Computed values

Sn2PbSiO8 (space group C2/m, no. 12), lattice parameters set to Sn2GeSiO8 values by mTASK → computed lowest direct bandgap 2.676 eV
TiRh2Ni (space group P4/mmm, no. 123) by GAM (remark: without LO-TO splitting) → highest Γ-point phonon frequency 256 1/cm
K3Sc3Se2STe3 (space group Cm, no. 8), uniaxial [100] strain of +0.8% by HISS → computed lowest direct bandgap 2.748 eV
Hf8CoRhZn2 (space group I4/mmm) by MACE-MPA-0 (machine-learned potential) → shear sound speed (polycrystalline) 1.969 km/s, Debye temperature from elastic constants 246.4 K
S (space group Cmme, no. 67), external pressure of 2 GPa by rVV10 (remark: without LO-TO splitting) → highest Γ-point phonon frequency 707 1/cm [expt.: S (Fddd) at ambient pressure: highest zone-centre phonon 477 cm⁻¹ (the highest of the modes with A_g symmetry, below 20 K, by vibrational spectroscopy)]
Mg2Zn3Se3Te2 (space group R3m, no. 160) by r2SCAN → lowest zone-centre optic mode frequency (negative when imaginary) 27.50 1/cm
ZrTa2Hf3 (space group P4/mmm, no. 123) by optB86b-vdW → ΔEf 0.1 eV per atom
La2InFeO6 (space group R-3) by SevenNet-l3i5 (machine-learned potential) (remark: not the ground state) → elastic tensor component C44 31.16 GPa, Poisson's ratio (Voigt–Reuss–Hill average) 0.361, isotropic aggregate VP 4.872 km/s, shear sound speed (polycrystalline) 2.275 km/s, Debye temperature from elastic constants 320.5 K